Relaxed structures from a DFT study of Ir on Bi's site in SrBi2Ta2O9 (Cmc21)

They can include metastable forms and reference structures, such as a clean host or a free molecule. Learned potentials proposed many of the starting structures, and made any amorphous part.

A periodic cell (Bi15IrO72Sr8Ta16, charge +1, net moment 1 μB), relaxed in HSE06 with forces of up to 0.17 eV/Å left:
112
Lattice="0 0 -11.1166 0 11.1055 -5.5583 12.5713 -2.7764 0" pbc="T T T"
O 10.509 8.369 -15.503
O 1.677 8.323 -15.437
O 6.181 8.59 -15.132
O 8.669 4.537 -14.123
O 3.913 7.371 -14.122
Ta 10.505 4.169 -14.016
O 0.035 6.662 -14.046
Ta 2.084 6.926 -13.994
Sr 0.009 9.723 -14.023
Bi 7.502 6.761 -13.457
Bi 4.999 3.874 -13.367
Bi 4.932 9.518 -13.424
O 1.685 2.713 -12.656
O 10.508 2.702 -12.732
O 2.24 5.432 -12.722
O 10.899 5.506 -12.654
O 10.442 8.269 -12.745
O 1.684 8.263 -12.638
O 6.218 8.179 -12.352
O 6.329 5.356 -12.338
O 6.142 2.507 -12.114
O 8.675 0.984 -11.39
Ta 10.492 1.357 -11.251
O 0.064 4.403 -11.33
O 8.656 6.528 -11.336
Ta 10.501 6.935 -11.253
O 3.922 9.308 -11.338
O 0.01 9.974 -11.346
Sr 12.559 -1.441 -11.236
O 3.915 3.446 -11.152
Ta 2.058 4.108 -11.22
Sr 12.566 4.143 -11.226
Ta 2.075 9.7 -11.24
Bi 7.408 -1.095 -10.74
Bi 7.633 4.447 -10.674
Bi 5.029 7.14 -10.662
Ir 5.107 1.947 -10.487
O 1.993 -0.004 -9.965
O 10.494 2.803 -9.961
O 2.144 5.567 -9.957
O 10.475 8.376 -9.955
O 10.922 0.016 -9.885
O 1.606 2.786 -9.865
O 10.902 5.581 -9.889
O 1.69 8.351 -9.878
O 6.212 0.489 -9.763
O 6.261 8.499 -9.562
O 6.362 5.748 -9.55
O 6.29 3.037 -9.446
O 3.923 1.702 -8.934
O 8.636 -0.949 -8.594
O 8.673 4.549 -8.587
O 0.012 6.668 -8.562
O 3.927 7.293 -8.569
Ta 10.439 -1.365 -8.476
O 0.043 1.134 -8.479
Ta 2.059 1.372 -8.498
Ta 10.508 4.167 -8.464
Ta 2.082 6.93 -8.465
Sr 12.568 6.936 -8.452
Sr 0.002 4.153 -8.433
Bi 7.485 1.286 -7.912
Bi 7.55 6.81 -7.888
Bi 4.984 9.51 -7.94
Bi 5.012 4.102 -7.804
O 2.186 -0.085 -7.204
O 10.487 2.706 -7.18
O 2.108 5.474 -7.18
O 10.436 8.266 -7.178
O 10.879 -0.05 -7.101
O 1.819 2.704 -7.104
O 10.887 5.493 -7.099
O 1.673 8.255 -7.102
O 6.298 -0.127 -6.859
O 6.319 5.445 -6.777
O 6.241 8.193 -6.782
O 6.22 2.669 -6.739
O 8.65 1.015 -5.78
O 0.029 4.367 -5.794
O 8.656 6.513 -5.765
O 12.548 7.145 -5.801
O 3.902 9.31 -5.81
Sr 0.011 1.388 -5.697
Ta 10.486 1.365 -5.687
O 3.956 3.845 -5.74
Ta 2.088 4.147 -5.668
Sr 0.003 6.904 -5.671
Ta 10.496 6.917 -5.682
Ta 2.065 9.669 -5.686
Bi 7.532 -1.154 -5.172
Bi 4.996 1.622 -5.082
Bi 7.534 4.409 -5.062
Bi 4.987 7.192 -5.112
O 2.095 0.044 -4.407
O 10.524 2.816 -4.394
O 2.089 5.588 -4.378
O 10.914 0.025 -4.33
O 1.696 2.791 -4.324
O 10.912 5.565 -4.314
O 6.313 0.182 -4.056
O 6.296 5.754 -3.983
O 6.225 2.942 -3.879
O 12.568 -1.651 -2.983
O 8.668 -0.922 -3.046
O 3.912 1.755 -2.999
Ta 10.492 -1.376 -2.91
Ta 2.066 1.373 -2.894
Sr 0.009 4.155 -2.903
Bi 7.508 1.167 -2.349
O 2.085 -0.094 -1.632
O 10.923 -0.051 -1.54
O 6.316 -0.227 -1.344

A periodic cell (Bi15IrO72Sr8Ta16), relaxed in HSE06 with forces of up to 0.14 eV/Å left:
112
Lattice="0 0 -11.1166 0 11.1055 -5.5583 12.5713 -2.7764 0" pbc="T T T"
O 10.497 8.368 -15.508
O 1.674 8.329 -15.433
O 6.19 8.575 -15.126
O 8.667 4.529 -14.128
O 0.029 6.663 -14.054
O 3.91 7.356 -14.126
Ta 10.504 4.169 -14.019
Ta 2.087 6.928 -13.999
Sr 0.012 9.733 -14.015
Bi 7.498 6.766 -13.46
Bi 4.962 9.553 -13.458
Bi 4.98 3.882 -13.367
O 1.684 2.712 -12.65
O 10.503 2.701 -12.736
O 2.214 5.435 -12.724
O 10.899 5.501 -12.652
O 10.447 8.26 -12.745
O 1.685 8.259 -12.635
O 6.219 8.188 -12.364
O 6.318 5.373 -12.34
O 6.159 2.53 -12.175
O 8.667 1.012 -11.371
O 0.046 4.398 -11.328
O 8.658 6.538 -11.334
O 3.921 9.316 -11.333
O 0.007 9.965 -11.34
Sr 12.562 -1.434 -11.222
Ta 10.498 1.362 -11.248
O 3.919 3.514 -11.195
Ta 2.073 4.111 -11.221
Sr 12.568 4.139 -11.225
Ta 10.5 6.93 -11.248
Ta 2.079 9.698 -11.242
Bi 7.429 -1.053 -10.704
Bi 7.609 4.428 -10.676
Bi 5.031 7.16 -10.681
Ir 5.087 1.964 -10.491
O 2 0.003 -9.961
O 10.497 2.81 -9.962
O 2.13 5.572 -9.958
O 10.494 8.373 -9.958
O 10.908 0.022 -9.882
O 1.62 2.788 -9.864
O 10.904 5.579 -9.884
O 1.682 8.35 -9.875
O 6.209 0.404 -9.676
O 6.347 5.745 -9.559
O 6.259 8.502 -9.565
O 6.325 3.021 -9.441
O 3.925 1.673 -8.836
O 8.648 -0.954 -8.577
O 8.675 4.551 -8.591
O 0.008 6.664 -8.559
O 3.919 7.296 -8.577
Ta 10.46 -1.372 -8.468
O 0.017 1.14 -8.492
Ta 2.1 1.378 -8.491
Ta 10.506 4.164 -8.46
Ta 2.081 6.933 -8.464
Sr 12.568 6.938 -8.452
Sr 0.005 4.146 -8.43
Bi 7.454 1.274 -7.973
Bi 7.54 6.805 -7.898
Bi 5.004 9.522 -7.935
Bi 5.025 4.073 -7.849
O 2.152 -0.091 -7.195
O 10.481 2.701 -7.179
O 2.102 5.475 -7.181
O 10.454 8.256 -7.183
O 10.879 -0.052 -7.089
O 1.792 2.703 -7.097
O 10.895 5.488 -7.095
O 1.67 8.256 -7.098
O 6.293 -0.123 -6.843
O 6.218 2.658 -6.751
O 6.322 5.424 -6.795
O 6.225 8.17 -6.795
O 3.948 3.836 -5.758
O 0.028 4.373 -5.787
O 8.661 6.512 -5.785
O 12.553 7.151 -5.795
O 3.9 9.305 -5.805
O 8.655 1.003 -5.738
Sr 0.016 1.381 -5.696
Ta 10.478 1.361 -5.683
Ta 2.09 4.146 -5.672
Sr 0.003 6.902 -5.667
Ta 10.495 6.92 -5.684
Ta 2.067 9.675 -5.682
Bi 7.542 -1.132 -5.161
Bi 5.004 1.618 -5.1
Bi 7.53 4.392 -5.08
Bi 4.998 7.187 -5.118
O 2.095 0.042 -4.402
O 10.525 2.822 -4.396
O 2.09 5.59 -4.382
O 10.924 0.025 -4.32
O 1.697 2.793 -4.319
O 10.911 5.57 -4.312
O 6.302 0.184 -4.044
O 6.319 5.761 -4.006
O 6.227 2.943 -3.909
O 8.673 -0.974 -3.064
O 0.007 1.124 -2.981
O 3.911 1.757 -3.002
Ta 10.49 -1.378 -2.912
Ta 2.067 1.374 -2.894
Sr 0.009 4.155 -2.899
Bi 7.48 1.221 -2.323
O 2.092 -0.094 -1.628
O 10.91 -0.056 -1.535
O 6.331 -0.226 -1.335

A periodic cell (Bi15IrO72Sr8Ta16, charge -1, net moment 1 μB), relaxed in HSE06:
112
Lattice="0 0 -11.1166 0 11.1055 -5.5583 12.5713 -2.7764 0" pbc="T T T"
O 10.474 8.403 -15.529
O 1.672 8.381 -15.431
O 6.263 8.435 -15.116
O 12.545 3.95 -14.143
O 8.639 4.568 -14.092
O 3.897 7.32 -14.116
Ta 10.469 4.198 -14.015
Ta 2.056 6.967 -14.024
Sr 12.565 6.973 -14.005
Bi 7.534 6.717 -13.49
Bi 5.014 9.53 -13.47
Bi 4.983 4 -13.417
O 10.51 2.724 -12.744
O 1.986 5.525 -12.736
O 1.649 8.297 -12.65
O 10.479 8.265 -12.74
O 1.708 2.751 -12.635
O 10.888 5.52 -12.642
O 6.27 2.652 -12.422
O 6.286 5.441 -12.343
O 6.25 8.196 -12.336
O 8.749 0.873 -11.474
O 3.93 4.061 -11.424
O 3.892 9.355 -11.396
O 0 4.398 -11.277
O 8.645 6.555 -11.341
O 12.55 7.189 -11.29
Sr 0.027 1.396 -11.199
Ta 10.517 1.379 -11.246
Ta 2.106 4.179 -11.229
Sr 12.567 4.152 -11.226
Ta 10.478 6.937 -11.23
Ta 2.057 9.717 -11.239
Ir 5.951 1.42 -10.913
Bi 5.023 7.118 -10.707
Bi 7.603 -1.284 -10.634
Bi 7.541 4.362 -10.643
O 10.421 2.843 -9.965
O 10.46 8.403 -9.959
O 2.096 0.053 -9.914
O 10.889 0.054 -9.856
O 2.051 5.626 -9.933
O 10.879 5.596 -9.867
O 1.665 8.368 -9.869
O 1.779 2.822 -9.845
O 6.284 5.701 -9.577
O 6.219 8.476 -9.566
O 6.344 0.094 -9.532
O 6.294 2.897 -9.519
O 12.543 -1.611 -8.55
O 8.652 -1.054 -8.619
O 8.639 4.585 -8.585
Ta 10.52 -1.37 -8.453
O 12.531 3.919 -8.53
Ta 10.483 4.179 -8.459
O 3.896 7.347 -8.549
Ta 2.138 1.42 -8.438
Sr 0.001 4.179 -8.446
Ta 2.072 6.972 -8.444
Sr 12.56 6.96 -8.442
O 3.91 1.787 -8.192
Bi 4.976 3.818 -8.036
Bi 7.539 1.211 -7.882
Bi 7.494 6.747 -7.896
Bi 4.975 9.553 -7.869
O 2.009 -0.059 -7.166
O 10.426 2.715 -7.186
O 2.07 5.502 -7.168
O 10.487 8.273 -7.195
O 10.853 -0.037 -7.079
O 1.596 2.753 -7.08
O 10.865 5.513 -7.082
O 1.646 8.299 -7.088
O 6.315 -0.159 -6.783
O 6.284 2.664 -6.777
O 6.272 5.423 -6.776
O 6.233 8.218 -6.778
O 8.634 1.007 -5.766
O 12.528 1.668 -5.75
O 3.874 3.73 -5.764
O 8.635 6.631 -5.806
O 12.569 7.205 -5.754
O 3.887 9.287 -5.819
Sr 12.558 -1.399 -5.667
Ta 10.473 1.395 -5.668
Ta 2.062 4.148 -5.684
Sr 12.558 4.173 -5.66
Ta 10.473 6.947 -5.685
Ta 2.073 9.738 -5.665
Bi 7.472 4.329 -5.187
Bi 7.499 -1.231 -5.148
Bi 4.983 1.607 -5.14
Bi 5.022 7.107 -5.148
O 2.093 0.053 -4.389
O 10.43 2.85 -4.395
O 2.079 5.609 -4.392
O 10.883 0.052 -4.306
O 1.632 2.823 -4.307
O 10.856 5.613 -4.313
O 6.301 0.118 -3.999
O 6.261 2.906 -4.048
O 6.299 5.689 -4.013
O 3.891 1.788 -3.088
O 8.658 -0.971 -2.982
O 0.007 1.132 -2.996
Ta 10.5 -1.357 -2.895
Ta 2.068 1.414 -2.897
Sr 0.006 4.208 -2.888
Bi 7.576 1.16 -2.46
O 2.088 -0.051 -1.614
O 10.972 -0.05 -1.544
O 6.27 -0.062 -1.207

A periodic cell (Bi15IrO72Sr8Ta16, charge -2), relaxed in HSE06 with forces of up to 0.10 eV/Å left:
112
Lattice="0 0 -11.1166 0 11.1055 -5.5583 12.5713 -2.7764 0" pbc="T T T"
O 10.475 8.384 -15.511
O 1.691 8.378 -15.432
O 6.202 8.522 -15.124
O 12.561 3.965 -14.142
O 8.646 4.546 -14.105
O 3.901 7.272 -14.142
Ta 10.477 4.203 -14.029
Ta 2.072 6.958 -14.026
Sr -0.001 9.742 -14.007
Bi 7.514 6.734 -13.492
Bi 5.036 9.599 -13.515
Bi 5.001 3.916 -13.37
O 10.57 2.756 -12.732
O 2.011 5.511 -12.734
O 10.886 5.539 -12.657
O 10.44 8.289 -12.73
O 1.71 2.748 -12.636
O 1.678 8.292 -12.645
O 6.355 2.635 -12.363
O 6.304 5.412 -12.353
O 6.269 8.201 -12.35
O 8.828 0.89 -11.627
O 3.942 4.006 -11.389
Ta 10.563 1.383 -11.266
O 0.022 4.408 -11.282
O 8.645 6.544 -11.344
O 12.54 7.186 -11.302
O 3.884 9.32 -11.251
Sr 0.032 1.376 -11.203
Ta 2.114 4.168 -11.228
Sr 12.563 4.161 -11.24
Ta 10.472 6.936 -11.233
Ta 2.071 9.704 -11.228
Ir 6.079 1.317 -10.844
Bi 7.49 -0.977 -10.651
Bi 7.525 4.319 -10.661
Bi 5.02 7.132 -10.73
O 10.425 2.822 -9.955
O 2.088 0.049 -9.908
O 10.905 0.043 -9.878
O 2.054 5.616 -9.941
O 10.873 5.582 -9.874
O 1.621 8.361 -9.862
O 10.469 8.389 -9.945
O 1.76 2.814 -9.845
O 6.275 5.669 -9.588
O 6.237 8.456 -9.574
O 6.329 2.823 -9.481
O 6.082 0.11 -9.178
O 8.655 -0.961 -8.638
O 8.641 4.566 -8.573
O 3.885 7.322 -8.598
O 12.535 -1.62 -8.535
Ta 10.493 -1.366 -8.467
O 12.532 3.902 -8.527
Ta 10.473 4.172 -8.46
Ta 2.064 6.967 -8.455
Ta 2.116 1.414 -8.432
Sr 12.563 1.399 -8.442
Sr 12.551 6.954 -8.445
O 3.874 1.818 -8.172
Bi 4.963 3.818 -8.023
Bi 7.465 1.232 -7.904
Bi 7.466 6.757 -7.918
Bi 4.989 9.574 -7.936
O 2.029 -0.07 -7.157
O 10.423 2.718 -7.168
O 2.07 5.497 -7.176
O 10.497 8.283 -7.179
O 10.852 -0.029 -7.085
O 1.571 2.748 -7.076
O 10.878 5.514 -7.092
O 1.66 8.294 -7.089
O 6.266 5.415 -6.794
O 6.219 8.232 -6.818
O 6.293 -0.162 -6.677
O 6.248 2.662 -6.749
O 12.538 1.669 -5.751
O 3.869 3.738 -5.805
O 8.644 6.584 -5.822
O 3.894 9.312 -5.825
O 0.001 9.969 -5.752
Sr 12.552 -1.41 -5.671
O 8.641 0.99 -5.681
Ta 10.464 1.384 -5.67
Ta 2.054 4.146 -5.691
Sr 12.562 4.172 -5.665
Ta 10.466 6.948 -5.693
Ta 2.081 9.735 -5.668
Bi 7.515 -1.228 -5.171
Bi 7.461 4.356 -5.193
Bi 4.987 1.572 -5.147
Bi 5.022 7.169 -5.15
O 2.087 0.05 -4.384
O 10.458 2.84 -4.383
O 2.064 5.597 -4.392
O 10.918 0.04 -4.312
O 1.647 2.816 -4.31
O 10.866 5.607 -4.322
O 6.292 0.093 -4.012
O 6.259 2.885 -4.037
O 6.306 5.72 -4.03
O 3.896 1.768 -3.067
O 8.683 -0.96 -2.987
O 0.022 1.112 -3.003
Ta 10.507 -1.348 -2.896
Ta 2.064 1.406 -2.9
Sr 0.025 4.219 -2.912
Bi 7.575 1.224 -2.531
O 2.081 -0.05 -1.607
O 11.04 -0.051 -1.56
O 6.216 0.008 -1.362

A periodic cell (Bi15IrO72Sr8Ta16, charge +3, net moment 3 μB), relaxed in HSE06 with forces of up to 0.13 eV/Å left:
112
Lattice="0 0 -11.1166 0 11.1055 -5.5583 12.5713 -2.7764 0" pbc="T T T"
O 10.507 8.367 -15.487
O 1.685 8.325 -15.437
O 6.173 8.583 -15.131
O 8.664 4.547 -14.134
O 3.91 7.364 -14.117
Ta 10.503 4.164 -14.009
O 0.024 6.665 -14.043
Ta 2.071 6.928 -13.986
Sr 12.569 6.932 -14.031
Bi 7.486 6.763 -13.493
Bi 5.014 3.899 -13.426
Bi 4.899 9.478 -13.422
O 1.706 2.721 -12.658
O 10.496 2.699 -12.723
O 2.238 5.438 -12.719
O 10.885 5.508 -12.658
O 10.42 8.28 -12.734
O 1.68 8.272 -12.64
O 6.349 5.321 -12.362
O 6.216 8.165 -12.336
O 6.025 2.401 -12.095
O 8.65 0.952 -11.391
O 12.564 7.203 -11.353
Sr 12.546 -1.444 -11.25
O 0.07 4.407 -11.32
O 8.655 6.496 -11.32
Ta 10.534 6.95 -11.258
O 3.924 9.302 -11.329
Ta 10.445 1.352 -11.246
Ta 1.999 4.121 -11.218
Sr 12.555 4.151 -11.229
Ta 2.084 9.7 -11.239
O 3.924 3.424 -11.119
Bi 7.374 -1.179 -10.836
Bi 7.727 4.572 -10.704
Bi 5.001 7.102 -10.644
Ir 5.115 2.028 -10.461
O 2.014 0.002 -9.962
O 10.483 2.799 -9.957
O 2.161 5.563 -9.956
O 10.914 0.005 -9.885
O 6.05 0.484 -9.943
O 1.594 2.783 -9.867
O 10.904 5.584 -9.899
O 1.693 8.352 -9.882
O 10.458 8.373 -9.944
O 6.384 5.755 -9.565
O 6.241 8.485 -9.565
O 6.236 3.053 -9.493
O 3.937 1.744 -8.993
O 8.607 -0.939 -8.554
O 8.677 4.581 -8.602
O 0.016 6.677 -8.573
O 3.934 7.286 -8.561
Ta 10.395 -1.354 -8.478
O 0.067 1.127 -8.455
Ta 1.998 1.363 -8.494
Ta 10.516 4.178 -8.468
Ta 2.073 6.937 -8.462
Sr 12.56 1.389 -8.444
Sr 0.003 9.717 -8.448
Bi 7.558 6.799 -7.873
Bi 4.944 9.491 -7.941
Bi 7.545 1.233 -7.78
Bi 4.972 4.126 -7.663
O 2.209 -0.084 -7.205
O 10.509 2.725 -7.184
O 2.103 5.476 -7.179
O 10.426 8.28 -7.162
O 10.887 -0.048 -7.115
O 1.86 2.711 -7.105
O 10.884 5.508 -7.102
O 1.676 8.258 -7.104
O 6.283 -0.163 -6.844
O 6.255 8.217 -6.754
O 6.233 2.665 -6.72
O 6.296 5.478 -6.744
O 8.642 1.059 -5.903
O 0.018 4.363 -5.799
O 12.548 7.144 -5.784
O 3.9 9.297 -5.825
Sr 0.007 1.394 -5.689
Ta 10.516 1.373 -5.698
O 3.966 3.905 -5.716
Ta 2.07 4.157 -5.66
O 8.649 6.512 -5.748
Sr 0.001 6.919 -5.67
Ta 10.497 6.912 -5.671
Ta 2.063 9.672 -5.681
Bi 7.483 -1.27 -5.205
Bi 5.002 1.579 -5.054
Bi 4.955 7.189 -5.109
Bi 7.558 4.411 -5.033
O 2.072 0.044 -4.407
O 10.507 2.803 -4.394
O 2.067 5.59 -4.375
O 10.871 0.029 -4.346
O 1.699 2.796 -4.33
O 10.903 5.555 -4.316
O 6.344 0.162 -4.1
O 6.263 5.73 -3.961
O 6.232 2.928 -3.855
O 12.551 -1.625 -2.982
O 8.661 -0.904 -3.027
O 3.913 1.736 -3.024
Ta 10.502 -1.382 -2.903
Ta 2.071 1.373 -2.893
Sr 12.567 1.375 -2.901
Bi 7.591 1.055 -2.433
O 2.067 -0.089 -1.634
O 10.912 -0.037 -1.541
O 6.349 -0.272 -1.412

A periodic cell (Bi15IrO72Sr8Ta16, charge +6), relaxed in DD-RSH-CAM with forces of up to 0.29 eV/Å left:
112
Lattice="0 0 -11.1166 0 11.1055 -5.5583 12.5713 -2.7764 0" pbc="T T T"
O 10.461 8.363 -15.476
O 1.649 8.37 -15.414
O 6.306 8.426 -15.066
O 8.678 4.612 -14.121
O 3.882 7.421 -14.136
Ta 10.494 4.207 -13.965
O 0.025 6.705 -14.034
Ta 2.022 6.973 -13.981
Sr 0.018 9.777 -14.002
Bi 5.28 3.992 -13.671
Bi 7.54 6.758 -13.447
Bi 4.956 9.496 -13.345
O 10.507 2.772 -12.662
O 2.163 5.526 -12.653
O 10.391 8.284 -12.666
O 1.86 2.806 -12.599
O 10.907 5.559 -12.642
O 1.671 8.327 -12.626
O 6.824 2.848 -12.323
O 6.186 8.12 -12.278
O 6.39 5.366 -12.228
O 3.893 9.387 -11.364
O 0.029 4.393 -11.276
O 8.66 6.309 -11.286
O 12.516 7.201 -11.298
Sr 12.538 -1.389 -11.178
O 8.506 1.249 -11.176
Ta 10.313 1.4 -11.191
Ta 1.822 4.216 -11.212
Sr 12.537 4.203 -11.237
Ta 10.591 6.947 -11.199
Ta 2.036 9.737 -11.217
Ir 6.219 1.597 -11.1
O 4.598 1.849 -11.139
Bi 7.523 4.714 -10.579
Bi 4.877 7.196 -10.617
Bi 7.716 -1.429 -10.518
O 2.041 0.041 -9.868
O 10.794 0.048 -9.884
O 1.812 2.838 -9.854
O 10.614 2.815 -9.922
O 2.163 5.608 -9.915
O 10.947 5.6 -9.858
O 1.647 8.374 -9.879
O 10.479 8.37 -9.891
O 6.493 0.249 -9.848
O 6.781 2.834 -9.838
O 6.106 8.533 -9.567
O 6.202 5.764 -9.505
O 8.668 4.523 -8.878
O 8.607 -1.112 -8.614
O 12.478 -1.558 -8.516
O 12.562 3.937 -8.502
Ta 10.556 4.181 -8.469
O 3.869 7.532 -8.505
Ta 10.527 -1.38 -8.409
Ta 2.17 1.449 -8.404
Sr 12.506 1.372 -8.4
Ta 1.999 6.99 -8.406
Sr 0.014 9.788 -8.402
O 3.927 1.797 -8.187
Bi 4.839 9.39 -7.862
Bi 7.677 1.175 -7.656
Bi 4.941 3.86 -7.672
Bi 7.474 6.819 -7.676
O 10.442 2.765 -7.151
O 1.983 -0.015 -7.11
O 10.78 -0.001 -7.076
O 1.621 2.782 -7.077
O 10.787 5.529 -7.104
O 2.08 5.55 -7.138
O 1.631 8.324 -7.084
O 10.455 8.313 -7.122
O 6.371 -0.233 -6.765
O 6.325 2.6 -6.72
O 6.196 8.253 -6.743
O 6.315 5.401 -6.647
O 3.899 3.795 -5.824
O 3.854 9.193 -5.775
O 8.64 1.085 -5.696
Sr 0.015 1.417 -5.652
O 12.557 1.646 -5.746
O 8.603 6.604 -5.706
O 12.544 7.185 -5.746
Ta 10.516 1.412 -5.633
Ta 2.023 4.17 -5.65
Sr 12.557 4.184 -5.629
Ta 10.503 6.931 -5.633
Ta 2.026 9.751 -5.618
Bi 7.486 -1.396 -5.155
Bi 5.041 1.463 -5.106
Bi 7.608 4.415 -5.11
Bi 4.87 7.25 -5.024
O 1.99 0.046 -4.324
O 10.868 0.059 -4.3
O 1.684 2.828 -4.289
O 10.505 2.827 -4.326
O 2.084 5.602 -4.346
O 10.89 5.583 -4.311
O 6.436 0.148 -4.074
O 6.295 2.87 -4.007
O 6.241 5.537 -3.782
O 3.938 1.725 -3.112
O 8.646 -0.959 -3.043
O 12.532 -1.512 -2.858
Ta 10.538 -1.38 -2.855
Ta 2.132 1.424 -2.866
Sr 12.521 1.398 -2.905
Bi 7.88 1.057 -2.819
O 2.083 -0.023 -1.565
O 10.746 0.042 -1.503
O 6.525 0.279 -1.241

A periodic cell (Bi15IrO72Sr8Ta16, charge +4), relaxed in DD-RSH-CAM with forces of up to 0.17 eV/Å left:
112
Lattice="0 0 -11.1166 0 11.1055 -5.5583 12.5713 -2.7764 0" pbc="T T T"
O 10.62 8.393 -15.477
O 1.671 8.356 -15.441
O 6.275 8.428 -15.21
O 3.911 7.348 -14.174
O 8.686 4.531 -14.11
O 0.03 6.715 -14.061
Ta 10.522 4.175 -13.988
Ta 2.042 6.97 -13.998
Sr 0.002 9.758 -14.026
Bi 5.056 4.039 -13.536
Bi 7.533 6.746 -13.472
Bi 4.972 9.437 -13.312
O 10.521 2.749 -12.699
O 1.731 2.774 -12.664
O 2.165 5.517 -12.702
O 10.913 5.541 -12.666
O 1.7 8.328 -12.667
O 10.503 8.302 -12.709
O 6.405 5.312 -12.382
O 6.217 8.08 -12.329
O 5.962 2.601 -12.118
O 8.682 1.016 -11.353
O 3.933 9.327 -11.396
O 0.032 4.46 -11.342
O 8.692 6.449 -11.337
Ta 10.555 6.972 -11.252
O 0.02 9.981 -11.334
Sr 12.556 -1.43 -11.24
Ta 10.466 1.372 -11.225
Ta 1.892 4.192 -11.224
Sr 12.568 4.217 -11.224
Ta 2.082 9.737 -11.241
O 3.909 3.624 -11.14
O 4.611 0.598 -11.008
Bi 7.753 4.511 -10.78
Ir 4.873 2.17 -10.619
Bi 5.027 7.07 -10.583
O 2.09 0.024 -9.935
O 10.93 0.042 -9.875
O 1.573 2.82 -9.912
O 10.525 2.827 -9.938
O 2.087 5.594 -9.936
O 10.922 5.613 -9.892
O 1.728 8.377 -9.899
O 10.475 8.387 -9.929
O 6.188 2.73 -9.581
O 6.395 5.641 -9.613
O 6.254 8.422 -9.536
O 3.902 2.001 -8.939
O 8.648 -1.065 -8.571
O 8.695 4.575 -8.644
O 0.004 6.75 -8.55
Ta 10.428 -1.34 -8.472
O 0.109 1.181 -8.467
Ta 2.022 1.415 -8.489
Ta 10.55 4.187 -8.473
O 3.93 7.305 -8.548
Sr 0.021 9.747 -8.451
Sr 12.566 1.42 -8.417
Ta 2.073 6.977 -8.446
Bi 7.622 6.575 -7.953
Bi 4.995 9.433 -7.801
Bi 7.619 1.171 -7.643
Bi 5.045 3.993 -7.627
O 2.206 -0.004 -7.174
O 10.538 2.77 -7.159
O 2.055 5.541 -7.154
O 10.877 -0.008 -7.115
O 1.829 2.778 -7.118
O 10.826 5.561 -7.097
O 1.663 8.312 -7.124
O 10.564 8.349 -7.144
O 6.341 -0.222 -6.761
O 6.307 8.079 -6.777
O 6.306 2.596 -6.663
O 6.428 5.351 -6.746
O 8.674 1.099 -5.838
O 3.968 3.924 -5.761
O 0.02 4.374 -5.782
O 3.874 9.139 -5.835
O 0.023 9.931 -5.766
Sr 0.029 1.417 -5.706
Ta 10.566 1.4 -5.677
Ta 2.087 4.178 -5.667
Sr 0.012 6.944 -5.678
O 8.655 6.877 -5.729
Ta 10.553 6.933 -5.661
Ta 2.072 9.697 -5.671
Bi 7.682 9.175 -5.458
Bi 7.52 -1.284 -5.016
Bi 7.547 4.286 -4.963
Bi 4.904 7.093 -5.042
Bi 5.029 1.477 -4.94
O 2.088 0.054 -4.386
O 10.557 2.819 -4.372
O 2.063 5.605 -4.369
O 10.887 0.044 -4.343
O 1.728 2.821 -4.339
O 10.878 5.582 -4.33
O 6.324 0.094 -3.961
O 6.23 2.94 -3.882
O 6.269 5.633 -3.911
O 8.692 -0.91 -2.952
O 0.017 1.205 -3.002
O 3.923 1.746 -3.035
Ta 10.563 -1.358 -2.893
Ta 2.082 1.405 -2.885
Sr 0.009 4.188 -2.929
Bi 7.595 0.96 -2.153
O 2.073 -0.043 -1.607
O 10.932 0.01 -1.541
O 6.491 -0.453 -1.134
